{"compound": "wurtzite gallium nitride", "system": "substitutional O impurity at the N site, -0.75% biaxial strain in the (0001) plane, 1/18 doping", "method": "PBEsol", "lattice constant a [Å]": 3.159, "lattice constant c [Å]": 5.246, "mean distance from the doped site to its 4 nearest neighbours [Å]": 2.010, "change in volume per atom [%]": 0.749}
{"compound": "Bi1 Sb1 Te2", "space_group": "P3m1", "method": "PBE+D3(BJ)", "lattice constant a [Å]": 4.360, "lattice constant c [Å]": 23.55}
{"compound": "CaF2-type nickel disilicide", "system": "substitutional Mn impurity at the Ni site, site fraction 1/8", "method": "PBE", "lattice constant a [Å]": 5.426, "mean distance from the doped site to its 8 nearest neighbours [Å]": 2.308, "change in volume per atom [%]": -0.992}
{"compound": "Al1 Ga1 In1 P3", "space_group": "P3m1", "system": "substitutional Zn impurity at the Al site, site fraction 1/4", "method": "PBEsol", "lattice constant a [Å]": 3.935, "lattice constant c [Å]": 9.740, "mean distance from the doped site to its 4 nearest neighbours [Å]": 2.363, "change in volume per atom [%]": -0.718}
{"compound": "Na1 Nd1 S2", "space_group": "R-3m", "method": "PBE", "lattice constant a [Å]": 4.130, "lattice constant c [Å]": 19.89, "density [g/cm³]": 3.922, "mean distance to the nearest neighbour [Å]": 2.867, "shortest distance between two atoms [Å]": 2.828, "measured": "a = 4.089, c = 20.024 Å (powder, diffraction)"}
{"compound": "WMoS2Te2", "space_group": "P3m1", "method": "PBE+D3(BJ)", "lattice constant a [Å]": 3.317, "lattice constant c [Å]": 25.87}
{"compound": "skippenite (Bi2Se2Te)", "space_group": "R-3m", "method": "PBE+D3(BJ)", "lattice constant a [Å]": 4.230, "lattice constant c [Å]": 29.16, "measured": "a = 4.183, c = 29.12 Å (skippenite)"}
{"compound": "rock-salt magnesium sulfide", "space_group": "Fm-3m", "system": "substitutional P impurity at the S site, site fraction 1/27", "method": "r²SCAN", "lattice constant a [Å]": 5.210, "mean distance from the doped site to its 6 nearest neighbours [Å]": 2.621, "change in volume per atom [%]": 0.384}
{"compound": "Hf1 S2 Se2 Sn1", "space_group": "P3m1", "system": "substitutional N impurity at the S site (next to 3 Hf), site fraction 1/8", "method": "r2SCAN+D3(BJ)", "lattice constant a [Å]": 3.671, "lattice constant c [Å]": 12.32, "mean distance from the doped site to its 3 nearest neighbours [Å]": 2.060, "change in volume per atom [%]": -1.881}
{"compound": "Sr2ZnBi2", "space_group": "Ibam", "system": "La substituting for Sr, 12.5% La", "method": "PBE", "lattice constant a [Å]": 7.027, "lattice constant b [Å]": 13.91, "lattice constant c [Å]": 6.962, "mean distance from the doped site to its 8 nearest neighbours [Å]": 3.381, "change in volume per atom [%]": -1.145}
{"compound": "Mo1 Se4 Te4 W3", "space_group": "Pmm2", "system": "substitutional Bi impurity at the Te site (next to 1 Mo and 2 W), 25% Bi substitution", "method": "PBE+D3(BJ)", "lattice constant a [Å]": 3.332, "lattice constant b [Å]": 13.67, "lattice constant c [Å]": 5.859, "mean distance from the doped site to its 3 nearest neighbours [Å]": 2.916, "change in volume per atom [%]": 0.707}
{"compound": "S3 Se1 Sn2", "space_group": "P3m1", "system": "substitutional Bi impurity at the S site (site 2 of 6), 16.7% Bi substitution", "method": "PBE+D3(BJ)", "lattice constant a [Å]": 3.727, "lattice constant c [Å]": 23.89, "mean distance from the doped site to its 3 nearest neighbours [Å]": 3.107, "change in volume per atom [%]": 2.626}
{"compound": "germanium phosphide", "space_group": "C2/m", "method": "PBE+D3(BJ)", "lattice constant a [Å]": 14.46, "lattice constant b [Å]": 3.683, "lattice constant c [Å]": 8.979, "density [g/cm³]": 4.352, "mean distance to the nearest neighbour [Å]": 2.368, "β of the conventional cell [°]": 97.39, "measured": "a = 15.195, b = 3.634, c = 9.194 Å (single crystal, single-crystal X-ray diffraction, on the paper's own axes); GeP (tetragonal high-pressure phase (distorted NaCl), quenched, I4mm): density 4.9 g/cm³ (X-ray density)"}
{"compound": "Ag1 In4 Ni1", "space_group": "I422", "method": "PBEsol", "lattice constant a [Å]": 6.608, "lattice constant c [Å]": 5.437, "density [g/cm³]": 8.754, "mean distance to the nearest neighbour [Å]": 2.791, "mean distance from Ni to its 10 nearest neighbours [Å]": 2.806}
{"compound": "titanium dioxide-II", "space_group": "Pbcn", "system": "substitutional Pd impurity at the Ti site, site fraction 1/8", "method": "r²SCAN", "lattice constant a [Å]": 4.538, "lattice constant b [Å]": 5.517, "lattice constant c [Å]": 4.942, "mean distance from the doped site to its 6 nearest neighbours [Å]": 1.997, "change in volume per atom [%]": 0.449}
{"compound": "antifluorite lithium selenide", "system": "substitutional I impurity at the Se site, site fraction 1/16", "method": "r²SCAN", "lattice constant a [Å]": 6.012, "mean distance from the doped site to its 8 nearest neighbours [Å]": 2.901, "change in volume per atom [%]": 2.155}
{"compound": "Ag2 Cd1 Li1", "space_group": "Fm-3m", "method": "PBEsol", "lattice constant a [Å]": 6.468, "density [g/cm³]": 8.226, "mean distance to the nearest neighbour [Å]": 2.801, "shortest distance between two atoms [Å]": 2.801}
{"compound": "LiNbO3-type ZnTiO3", "space_group": "R3c", "method": "PBE", "lattice constant a [Å]": 5.140, "lattice constant c [Å]": 13.94, "density [g/cm³]": 5.035, "mean distance to the nearest neighbour [Å]": 1.903, "shortest distance between two atoms [Å]": 1.868, "measured": "a = 5.095, c = 13.718 Å (powder X-ray diffraction); ZnTiO3 (R-3): density 5.12 g/cm³ (298 K)"}
{"compound": "CdP2", "space_group": "I4122", "method": "r²SCAN", "lattice constant a [Å]": 7.749, "lattice constant c [Å]": 4.481, "measured": "a = 7.683, c = 4.46 Å (X-ray diffraction)"}
{"compound": "N8 Nb3 Ta3 V2", "space_group": "P3m1", "system": "substitutional B impurity at the N site (site 7 of 8), 4.17% B substitution", "method": "PBEsol", "lattice constant a [Å]": 2.897, "lattice constant c [Å]": 22.44, "mean distance from the doped site to its 6 nearest neighbours [Å]": 2.223, "change in volume per atom [%]": 0.577}
{"compound": "CdHgTe2", "space_group": "R3m", "method": "r²SCAN", "lattice constant a [Å]": 4.647, "lattice constant c [Å]": 22.72, "density [g/cm³]": 6.661, "mean distance to the nearest neighbour [Å]": 2.842, "shortest distance between two atoms [Å]": 2.839}
{"compound": "Al2 As1 Ga1 Sr1", "space_group": "P3m1", "system": "substitutional Si impurity at the Ga site, site fraction 1/6", "method": "r²SCAN", "lattice constant a [Å]": 4.245, "lattice constant c [Å]": 7.459, "mean distance from the doped site to its 4 nearest neighbours [Å]": 2.503, "change in volume per atom [%]": -0.574}
{"compound": "Mo1 Ti1", "space_group": "Pm-3m", "method": "PBEsol", "lattice constant a [Å]": 3.125}
{"compound": "tellurium-I", "method": "PBE+D3(BJ)", "lattice constant a [Å]": 4.310, "lattice constant c [Å]": 5.975, "measured": "a = 4.45, c = 5.93 Å (298 K)"}